We ran PET-MAD-S 1.6 (machine-learned potential) on Zn₂ZrSc [Fm-3m] and found that its longitudinal wave velocity of the polycrystalline aggregate is 4.206 km/s, its transverse wave speed c_T in a polycrystalline solid is 1.772 km/s and its θ_D from elastic constants is 225.3 K.
We ran TPSS on cubic AlAs and found that its volume per atom is 23 A^3/atom. In the lab, it shows a volume of 22.67 Å³/atom (diffraction).
We ran DFT-PBEsol on Ti₄MgO₈ [F-43m] and found that its near-Fermi-level density of states (DOS, window half-width ≈ 0.4 eV) is 0.358 states/eV per atom.
We ran r²SCAN+SOC on Al_{Cu}⁰ in Al₃Cu₂La [P6/mmm] (72-atom cell, from the pure elements) (remark: doubtful: it includes the strain energy of another functional's geometry) and found that its formation enthalpy is 0.6 eV.
When the (101) surface of AuPt [P4/nmm] (10.6 Å film) is calculated with BEEF-vdW (remark: doubtful: it includes the strain energy of another functional's geometry), the specific surface energy is 1.2 J/m2.
We ran DFT-HSE06 on ordered Sn₀.₅Si₀.₅ [P6₃/mmc] (remark: doubtful: it includes the strain energy of another functional's geometry) and found that its E_form is 0.1 eV per atom.
We ran DFT-r2SCAN on Ga₇P₂As₅ [Cm] and found that its a-axis length is 17.26 angstrom, its lattice parameter b is 3.965 angstrom and its c-axis lattice parameter is 9.702 angstrom.
When AuYSi [Pnma] is calculated with optB88-vdW, the computed band gap E_g is 0.0 eV.
When V_{Sn}⁰ (site 1 of 2) in Sn₂FeMgO₆ [R3] (40-atom cell, from the pure elements) is calculated with DFT-PBEsol, the formation enthalpy is 1.5 eV.
When a (0001) film of Fe7Ni2 (about 7 Å thick ({111} on the underlying cubic axes), with Ru for the outermost Fe) is calculated with optPBE-vdW, the workfunction is 4.5 eV.
When a neutral Sn vacancy in AuSnAs [P1] (36-atom cell, from the pure elements) is calculated with DFT-r2SCAN (remark: doubtful), the formation enthalpy is 1.9 eV.
When the (010) surface of Tb2Fe2CSi2 [C2/m] (3.9 Å film) is calculated with MACE-MPA-0 (machine-learned potential), the specific surface energy is 1.8 J/m2.
When Nb2VSe4 [C2/m] is calculated with DFT-PBEsol (remark: not the ground state), the volume per atom is 19 A^3/atom.
When Al₂Ga₅N₅P₂ [P1] is calculated with HSEsol, the computed largest spacing between adjacent energy levels near the Fermi level is 0.847 eV and the computed highest occupied to lowest unoccupied eigenvalue gap is 0.847 eV.
When AlGeO₃ [P-31m] is calculated with rSCAN, the orientationally averaged effective hole mass (harmonic average) is 0.686 m₀.
When Fe_{Zn}⁰ in ZnFe₂MnN [P4/mmm] (30-atom cell) is calculated with DFT (LDA), the near-Fermi-level density of states (DOS, window half-width ≈ 0.4 eV) is 1.119 states/eV per atom, the spin polarization near the Fermi level is -23.90 %, the total magnetic moment per cell is 37.85 μ_B and the largest local spin magnetic moment μ_spin is 2.997 μ_B.
We ran DFT (LDA) on a neutral Y-on-Ga antisite in YGa2AlN4 [Pmm2] (32-atom cell) and found that its computed largest spacing between adjacent energy levels near the Fermi level is 1.844 eV and its computed highest occupied to lowest unoccupied eigenvalue gap is 1.844 eV.
When the (10-11) surface of ZnNi₄ [R-3m] (8.6 Å film) is calculated with HISS (remark: doubtful: the cells may be in different spin or electronic states, so their differences needn't come from the stated change), the workfunction is 4.3 eV.
We ran ωB97X on Fᵢ⁰ in BiHgRbBr₆ [P312] (27-atom cell) (remark: doubtful) and found that its computed largest spacing between adjacent energy levels near the Fermi level is 5.791 eV.
We ran DFT-HSE06 on the (001) surface of rock-salt YS (16.4 Å film) (remark: doubtful: it includes the strain energy of another functional's geometry) and found that its specific surface energy is 0.6 J/m2.
We ran DFT-PBEsol on a (100) surface slab of SnCo₂Zr₂ (about 11 Å thick (on the ordered crystal's own axes), with Ir for the outermost Co) and found that its near-Fermi-level density of states (DOS, window half-width ≈ 0.2 eV) is 0.665 states/eV per atom.
We ran DFT-r2SCAN on Ga₂In₂La₃ [C2/m] and found that its minimum interatomic distance is 2.530 angstrom.
We ran DFT-HSE06 on MnNaCs₂H₆ [P-3m1] and found that its net magnetic moment μ is 0.2 μ_B/atom.
When the (001) surface of YbPtGe [Pnma] (3.7 Å film) is calculated with DFT-r2SCAN, the workfunction is 2.9 eV.